Benchmark for C7H12INO (P-1)

Volume. Calculations give 9.2 Å³/atom with r2SCAN+rVV10. Measurements give 9.99 Å³/atom (293 K, diffraction).